Calculated properties

Q: What does r2SCAN+rVV10 give for KTlGa$_{2}$Cl$_{8}$ [No. 148]?
A: The energy separation ΔE to the next valence band is 0.00 eV.

Q: What does r²SCAN give for KIn4S5Cl [P21/m]?
A: The unsigned quadrupole coupling constant (QCC) of Cl is 11.8 MHz and the maximum chlorine nuclear quadrupole resonance (NQR) frequency is 6.09 MHz.

Q: What does r²SCAN give for Nb$_{3}$PTe$_{3}$ [No. 176]?
A: The volume-normalized absorption cross section of a small nanosphere in water (400–700 nm) is 14 μm²/μm³ and the volume-normalized absorption cross section of a small nanosphere in water (700–1350 nm) is 7.0 μm²/μm³.

Task: estimate the r²SCAN result for LiPd$_{7}$ [No. 225].
Answer: average Bader volume of Li 3.2 Å3 and average Bader volume of Pd 16.2 Å3

Task: estimate the r²SCAN result for Y$_{2}$RhZn [No. 11].
Answer: absorptive part of the interband relative permittivity at 3 eV 12 and absorptive part of the interband relative permittivity at 5 eV 5.1

Q: What does r²SCAN give for Pd$_{2}$AgAu$_{5}$ [No. 55]?
A: The DOS at E$_{F}$ is 0.30 per eV per atom.

Q: What does r2SCAN+U shifted to the HSE06 gap give for BaFeCr$_{2}$O$_{8}$ [No. 2]?
A: The static index of refraction (electronic only) is 2.28, the optical permittivity ε$_{opt}$ is 5.18, the n(589 nm) is 1.62, the birefringence in the long-wavelength limit is 0.242, the birefringence at a wavelength of 589 nm is 1.170 and the direct optical absorption onset E$_{onset}$ at 1 μm⁻¹ is 1.63 eV.

Task: estimate the r2SCAN shifted to the HSE06 gap result for Tl$_{2}$FePuO$_{8}$ [No. 2].
Answer: refractive index n at 43° from [100] (λ = 589 nm) 2.26, refractive index at 21° from [001] at a wavelength of 589 nm 2.86 and index of refraction at 46° to the b-axis for a wavelength of 589 nm 3.16

Task: estimate the r²SCAN result for Eu$_{6}$ReO$_{12}$ [No. 148].
Answer: Eu-5d N(E$_{F}$) per eV per Eu atom 0.038, Eu-4f N(E$_{F}$) per eV per Eu atom 1.78, Re-5d N(E$_{F}$) per eV per Re atom 0.061 and O-2p N(E$_{F}$) per eV per O atom 0.066

Task: estimate the r²SCAN result for Zr$_{12}$Zn$_{3}$Al [No. 123].
Answer: ω$_{p}$ 3.15 eV, r.m.s. Fermi speed 3.06 ×10⁵ m/s, resistivity–mean free path product (ρλ) 16.3 ×10⁻¹⁶ Ω m², ω$_{p}$,min 3.11 eV, max. plasma freq. 3.23 eV and product of resistivity and electron mean free path along the most favourable axis 16.1 ×10⁻¹⁶ Ω m²

Q: What does r²SCAN give for CrVS$_{3}$ [No. 11]?
A: The B$_{0}$ is 71 GPa.

Task: estimate the r2SCAN+rVV10 result for RbPa$_{2}$SbS$_{8}$ [No. 8].
Answer: volume per atom 25 Å³ per atom

Q: What does r2SCAN+U give for Sr$_{6}$Co$_{5}$O$_{15}$ [No. 5]?
A: The average electron effective mass is 35.00 m₀.

Q: What does r2SCAN+rVV10 shifted to the HSE06 gap give for C$_{12}$H$_{9}$ClMnN$_{8}$ [No. 2]?
A: The refractive index n at 39° from [100] (λ = 589 nm) is 1.74, the index of refraction at 25° to the b-axis for a wavelength of 589 nm is 1.87 and the refractive index n at 55° from [100] (λ = 589 nm) is 2.39.

Task: estimate the r²SCAN result for Cu3Ag [C2/m].
Answer: free-carrier plasma energy without interband screening 8.50 eV, minimum unscreened plasma energy over polarizations 8.28 eV, −ε′/ε″ (633 nm) 1.7, solar energy absorption of an opaque layer 18 %, daylight transmission at 10 nm thickness 44 % and width of the energy range where the principal components of Re ε differ in sign 0.00 eV

Task: estimate the r²SCAN result for CsVO$_{2}$(NO$_{3}$)$_{2}$ [No. 19].
Answer: hole effective mass along the c axis 16 m₀

Q: What does r2SCAN+rVV10 give for Rb2Cr2GeSe6 [C2/m]?
A: The electric field gradient V$_{zz}$ at Rb is -7.33 ×10²¹ V/m², the EFG asymmetry (Rb) is 0.02, the unsigned quadrupole coupling constant (QCC) of Rb is 23.7 MHz, the maximum rubidium nuclear quadrupole resonance (NQR) frequency is 11.8 MHz, the electric field gradient V$_{zz}$ at Cr is 0.43 ×10²¹ V/m² and the EFG asymmetry (Cr) is 0.86.

Task: estimate the r2SCAN+rVV10 result for Y$_{4}$IrTe$_{2}$Se [No. 10].
Answer: Y-4d N(E$_{F}$) per eV per Y atom 0.77, Ir-5d N(E$_{F}$) per eV per Ir atom 0.15, Te-5s N(E$_{F}$) per eV per Te atom 0.010, Te-5p N(E$_{F}$) per eV per Te atom 0.091 and Se-4p N(E$_{F}$) per eV per Se atom 0.067

Task: estimate the r2SCAN+rVV10 result for Sr$_{2}$NI [No. 166].
Answer: average electron effective mass 0.51 m₀

Q: What does r2SCAN+rVV10 give for C6PF15 [R-3]?
A: The volume per atom is 12 Å³ per atom.
As measured, it has a volume of 12.85 Å³/atom (100 K, diffraction).

Task: estimate the r2SCAN+rVV10 shifted to the HSE06 gap result for Ra$_{2}$AsI [No. 166].
Answer: static index of refraction (electronic only) 2.36, optical permittivity ε$_{opt}$ 5.58, n(589 nm) 2.71, birefringence in the long-wavelength limit 0.017, birefringence at a wavelength of 589 nm 0.082 and direct optical absorption onset E$_{onset}$ at 1 μm⁻¹ 1.88 eV

Task: estimate the r2SCAN+U result for KCdPuCl$_{6}$ [No. 163].
Answer: energy separation between the spin-up and spin-down valence band maxima 1.77 eV and CBM offset between the two spin channels 1.27 eV

Q: What does r2SCAN + SOC give for Ti2Fe3 [I4/mmm]?
A: The spin part of the magnetisation is 0.67 T.

Q: What does r²SCAN give for BaRuPoO6 [P312]?
A: The hole eff. mass (ab plane) is 1.5 m₀.